First-principles data

Crystal & Space group & Case & measured & Method & Remark & Result \\
\hline
Mo$_{3}$VTe$_{8}$ & P$\bar{6}$m2, no. 187 & - & - & rev-vdW-DF2 & - & calculated band gap E$_{g}$ 0.00 eV \\
δ′-NbN & P63/mmc & - & NbN (phase not stated): shear modulus = 156 GPa (isotropic average); NbN (ε, hexagonal, P63/mmc): Young's modulus = 480 GPa & PET-OMAD-S (machine-learned potential) & - & arithmetic mean of the Voigt and Reuss shear moduli 191.8 GPa; Young's modulus E in the Hill approximation 475.1 GPa; C$_{11}$ 500.1 GPa; C$_{12}$ 187.1 GPa; C$_{13}$ 162.2 GPa; C$_{33}$ 736.2 GPa \\
Ag$_{5}$In$_{4}$Sn & Cm, no. 8 & under biaxial strain of +2% in the (010) plane, other dimensions fixed & - & DFT-PBEsol & doubtful & total energy per atom referenced to zero strain 7.373 meV/atom \\
ordered Sn$_{0.5}$Si$_{0.5}$O$_{2}$ & C2, no. 5 & - & - & DFT-PBE & - & electron effective mass 0.64 m0 \\
Hf$_{4}$Ti$_{3}$N$_{7}$ & C2/m, no. 12 & - & - & PET-OMAD-S (machine-learned potential) & - & formation energy from the elements -1.93 eV/atom \\
B$_{6}$N$_{5}$Sb & R32, no. 155 & - & - & rev-vdW-DF2 & - & direction-averaged hole mass m$_{h}$ (harmonic mean) 0.318 m0 \\
PbSnSSe & Pmm2, no. 25 & - & - & DFT-PBEsol & doubtful & volume 26.0 A^3/atom \\
ordered In$_{0.5}$Ga$_{0.5}$S & P$\bar{6}$m2, no. 187 & -2.25% uniaxial deformation along [1$\bar{1}$00] & - & HSE06@PBE & - & calculated band gap E$_{g}$ 1.96 eV \\
Zr$_{2}$WC$_{3}$ & I4/mmm, no. 139 & - & - & MACE-MPA-0 (machine-learned potential) & - & C$_{44}$ 181.7 GPa \\
BaVO$_{2}$S & Pmm2, no. 25 & magnetic moments reversed on every other (010) plane & - & DFT-PBEsol & - & electronic density of states near the Fermi level (within about 0.4 eV) 0.426 states/eV per atom; highest spin moment of any atom 0.678 μB; ΔE with respect to the FM-initialized state 19.53 meV per V atom \\
BiTaSe4 & Cmmm & - & - & DFT-PBEsol & - & formation energy from the elements -0.33 eV/atom \\
ThCr2Si2-type LaCo2Si2 & I4/mmm & - & - & DFT-r2SCAN & - & electronic density of states near the Fermi level (within about 0.2 eV) 0.638 states/eV per atom \\
iron palladium & P6$_{3}$/mmc, no. 194 & - & - & DFT-PBEsol & - & volume 13.2 A^3/atom \\
copper aluminum dioxide & P4mm, no. 99 & - & CuAlO2 (delafossite, R-3m): density = 5.06 g/cm³ & DFT-PBE & - & crystallographic density D$_{x}$ 4.601 g/cc; cell length a 3.632 Å; average of the 4 shortest interatomic distances from the Al site 1.818 Å \\
ordered In$_{0.25}$Ga$_{0.25}$Al$_{0.5}$Sb & P$\bar{4}$m2, no. 115 & -1% uniaxial deformation along [110] & - & PET-OMAD-S+D3(BJ) (machine-learned potential) & - & total energy per atom referenced to zero strain 0.389 meV/atom; σ (uniaxial, tension positive) -0.425 GPa \\
TiAg3Al8 & C222 & - & - & DFT-PBE & - & electronic density of states near the Fermi level (within about 0.4 eV) 0.454 states/eV per atom \\
BiRuAl$_{2}$O$_{6}$ & R3, no. 146 & - & - & SevenNet-l3i5 (machine-learned potential) & - & arithmetic mean of the Voigt and Reuss shear moduli 72.84 GPa; Young's modulus E in the Hill approximation 190.2 GPa; C$_{11}$ 300.6 GPa; C$_{12}$ 151.0 GPa; C$_{13}$ 94.74 GPa; C$_{33}$ 222.3 GPa \\
silicon(IV) oxide & P6$_{3}$22, no. 182 & -1.2% equibiaxial strain in (10$\bar{1}$0) & unstrained SiO2 (P42/mnm): optical gap = 8.75 eV (single crystal, 290 K, optical absorption threshold) & HSE06@PBE & - & calculated lowest direct bandgap 7.336 eV \\
ordered MgGe$_{0.5}$Sn$_{0.5}$N$_{2}$ & Pc, no. 7 & under biaxial strain of +2% in the (001) plane, other dimensions fixed & - & MACE-MPA-0 (machine-learned potential) & - & total energy per atom referenced to zero strain 9.595 meV/atom; ⟨σ$_{∥}$⟩ (tension positive) 5.557 GPa \\
ZrCrN2 & P-3m1 & - & - & PET-OMat-S (machine-learned potential) & not the ground state & formation energy from the elements -0.89 eV/atom \\
tetragonal ZrOS & P4/nmm & -1% uniaxial strain along [110] & - & DFT-r2SCAN & without LO-TO splitting & highest phonon wavenumber at q = 0 (without LO–TO splitting) 586 1/cm \\
CuInO2 & P4mm & - & - & MACE-MPA-0 (machine-learned potential) & - & formation energy from the elements -0.88 eV/atom \\
monoclinic NbWN2Cl2 & Cm & - & - & PBE+D3(BJ) & - & electronic density of states near the Fermi level (within about 0.2 eV) 0.305 states/eV per atom \\
1T-titanium disulphide & - & - & volume = 19.14 Å³/atom (diffraction) & rev-vdW-DF2 & - & volume 18.7 A^3/atom \\
YLuCl6 & - & sheet, +1.5% biaxial strain in its plane & - & PET-OMat-S (machine-learned potential) & - & total energy per atom referenced to zero strain 1.907 meV/atom; average in-plane stress σ$_{2D}$ (+ tensile, − compressive) 0.391 N/m \\
Mn$_{6}$AgZnN$_{2}$ & P4/mmm, no. 123 & uniaxial ε_[100] = +2.4%, ε$_{⊥}$ = 0 & - & DFT-PBEsol & - & net magnetic moment μ 1.11 Bohr magnetons per atom \\
hexagonal barium metatitanate & - & +2% uniaxial deformation along [1$\bar{1}$00] & - & DFT-PBE & - & avg. transverse strain ε$_{T}$ -0.455 % \\
Ga$_{2}$NSb & R3m, no. 160 & - & - & DFT-PBEsol & - & volume 17.9 A^3/atom \\
ordered Ge$_{0.25}$Si$_{0.75}$O$_{2}$ & C2/m, no. 12 & - & - & rigid-ion Morse (force field) & - & volume 8.6 A^3/atom \\
Na$_{3}$NbO$_{8}$ & I$\bar{4}$2m, no. 121 & - & - & PW91 & - & electron effective mass 2.41 m0 \\
Na2TaNbO6 & R-3 & - & - & DFT-PBEsol & - & lowest ω$_{opt}$(Γ) (< 0 if imaginary) -112.2 1/cm; relative permittivity ε$_{r}$ (electronic contribution, averaged over directions) 5.710; n$_{avg}$ (long-wavelength limit, mean over directions) 2.390; refractive index difference n$_{e}$ − n$_{o}$ 0.025 \\
W$_{4}$Ag$_{3}$ & Fmm2, no. 42 & uniaxial ε_[001] = -4.5%, ε$_{⊥}$ = 0 & - & EAM (force field) & - & total energy per atom referenced to zero strain 34.72 meV/atom; σ (uniaxial, tension positive) -15.46 GPa \\